Simulation summary

crystal & space group & system & experiment & method & result \\
\hline
rhombohedral FeB2N3 & R32, no. 155 & - & - & rev-vdW-DF2 & unit-cell edge length a 4.480 Å; c 18.59 Å; crystal density 3.683 g/cm³; mean nearest-neighbor separation 1.514 Å; shortest Fe nearest-neighbour distance 1.758 Å; longest Fe bond length in the first coordination shell 1.758 Å \\
hexagonal ReO3 & P6322, no. 182 & ε_biax = -1.5% in the (0001) plane & unstrained ReO3 (P6322): a = 4.848, c = 4.48 Å; unstrained ReO3 (cubic, Pm-3m): density = 7.424 g/cm³ (293 K, X-ray density) & DFT (PBEsol) & unit-cell edge length a 4.775 Å; c 4.494 Å; crystal density 8.766 g/cm³; mean nearest-neighbor separation 1.882 Å; shortest Re nearest-neighbour distance 1.882 Å; longest Re bond length in the first coordination shell 1.882 Å \\
Cu2Sb-type Fe2As & - & ε_biax = -0.75% in the (001) plane & unstrained Fe2As (P4/nmm): a = 3.628, c = 5.978 Å (295 K, powder X-ray diffraction) & DFT (PBE) & unit-cell edge length a 3.643 Å; c 5.819 Å; crystal density 8.027 g/cm³; mean nearest-neighbor separation 2.401 Å; shortest As nearest-neighbour distance 2.392 Å; longest As bond length in the first coordination shell 2.593 Å \\
monoclinic NiCu4 & C2/m, no. 12 & ε_biax = +0.5% in the (100) plane & - & DFT-LDA & unit-cell edge length a 8.205 Å; unit-cell parameter b 2.489 Å; c 6.096 Å; crystal density 9.639 g/cm³; mean nearest-neighbor separation 2.459 Å; shortest Ni nearest-neighbour distance 2.456 Å \\
hexagonal Li4CuAsF3 & P6/mmm, no. 191 & uniaxial strain ∥ [0001]: +0.75% & - & DFT (PBEsol) & unit-cell edge length a 5.155 Å; c 4.954 Å; crystal density 3.251 g/cm³; mean nearest-neighbor separation 1.990 Å; shortest Li nearest-neighbour distance 1.851 Å; longest Li bond length in the first coordination shell 1.851 Å \\
tetragonal NiCu3 & I4/mmm, no. 139 & - & - & DFT (PBEsol) & unit-cell edge length a 3.560 Å; c 6.973 Å; crystal density 9.367 g/cm³; mean nearest-neighbor separation 2.492 Å \\
orthorhombic Pb3ZrTi2O9 & Pmm2, no. 25 & - & - & r2SCAN meta-GGA & unit-cell edge length a 3.978 Å; unit-cell parameter b 11.83 Å; c 4.324 Å; crystal density 7.774 g/cm³; mean nearest-neighbor separation 2.024 Å; shortest Ti nearest-neighbour distance 1.761 Å \\
rhombohedral Al2S3 & R-3c, no. 167 & ε_biax = -3% in the (0001) plane & unstrained Al2S3 (γ, R-3c): density = 2.36 g/cm³ & DFT (PBE) & unit-cell edge length a 5.891 Å; c 16.75 Å; crystal density 2.972 g/cm³; mean nearest-neighbor separation 2.351 Å; shortest Al nearest-neighbour distance 2.351 Å; longest Al bond length in the first coordination shell 2.438 Å \\
hexagonal HfN & P63/mmc, no. 194 & - & HfN (NaCl type, Fm-3m): density = 13.8 g/cm³ (X-ray density) & DFT (PBEsol) & unit-cell edge length a 3.120 Å; c 5.379 Å; crystal density 14.10 g/cm³; mean nearest-neighbor separation 2.248 Å; smallest separation between any hafnium atom and another atom 2.248 Å \\
monoclinic HfZrO4 & Pc, no. 7 & ε_biax = +1.5% in the (100) plane & - & DFT (PBE) & unit-cell edge length a 5.110 Å; unit-cell parameter b 5.295 Å; c 5.432 Å; crystal density 7.649 g/cm³; mean nearest-neighbor separation 2.093 Å; shortest O nearest-neighbour distance 2.055 Å \\
tetragonal Mn2FeCo & P4/mmm, no. 123 & uniaxial strain ∥ [001]: -1% & - & DFT (PBEsol) & unit-cell edge length a 2.798 Å; c 5.537 Å; crystal density 8.608 g/cm³; mean nearest-neighbor separation 2.409 Å; shortest Fe nearest-neighbour distance 2.404 Å; longest Fe bond length in the first coordination shell 2.404 Å \\
monoclinic SrC2N2Se2 & C2/c, no. 15 & uniaxial strain ∥ [001]: -3.6% & - & DFT (PBEsol) & unit-cell edge length a 10.43 Å; unit-cell parameter b 6.765 Å; c 7.822 Å; crystal density 3.581 g/cm³; mean nearest-neighbor separation 1.560 Å; shortest C nearest-neighbour distance 1.188 Å \\
orthorhombic Sn2GeC & I212121, no. 24 & ε_biax = +2.4% in the (001) plane & - & DFT (PBEsol) & unit-cell edge length a 5.689 Å; unit-cell parameter b 5.847 Å; c 10.23 Å; crystal density 6.284 g/cm³; mean nearest-neighbor separation 2.261 Å; shortest Sn nearest-neighbour distance 2.236 Å \\
CdZnO2 & P3m1 & +1.5% biaxial strain in the (0001) plane & - & DFT (PBE) & unit-cell edge length a 3.482 Å; c 5.597 Å; crystal density 5.929 g/cm³; mean nearest-neighbor separation 2.052 Å; shortest Cd nearest-neighbour distance 2.182 Å; longest Cd bond length in the first coordination shell 2.232 Å \\
orthorhombic Mo2Ni6P3 & Pmmn, no. 59 & - & - & DFT (PBE) & unit-cell edge length a 3.526 Å; unit-cell parameter b 12.89 Å; c 5.674 Å \\
monoclinic In3GaP2As2 & Cm, no. 8 & ε_biax = +2% in the (001) plane & - & DFT (PBE) & unit-cell edge length a 14.30 Å; unit-cell parameter b 4.294 Å; c 7.203 Å; crystal density 4.789 g/cm³; mean nearest-neighbor separation 2.553 Å; shortest Ga nearest-neighbour distance 2.444 Å \\